We ran EAM (force field) on CoPt6Fe5 [Cmmm] (2.5 GPa) and found that its V/N is 12.7 A^3/atom.

When HgSnN2 [I-42d] is calculated with MS-B86bl, the V/N is 16.5 A^3/atom.

We ran DFT-r2SCAN on Sc3Cu4 [I4/mmm] (-0.8% biaxial strain in the (001) plane) and found that its V/N is 16.2 A^3/atom.

When ε-Bi2O3 is calculated with SevenNet-0 (machine-learned potential) (remark: doubtful: it relaxed to a cell whose proportions differ from the given one's by over 8%), the V/N is 20.7 A^3/atom. As measured, it has a volume of 17.62 Å³/atom (293 K, diffraction).

When ordered W1.5Mo0.5Si [Fmm2] (-1% axial strain in the [100] direction) is calculated with DFT-r2SCAN, the V/N is 14.4 A^3/atom.

When Y3InAlN5 [R3m] is calculated with revTPSS, the V/N is 13.0 A^3/atom.

When Co3Pt3Cu [Cm] is calculated with PET-OMat-S (machine-learned potential), the V/N is 13.3 A^3/atom.

When Cu2HgGeS2Te2 [C2] is calculated with DFT-PBEsol, the V/N is 23.4 A^3/atom.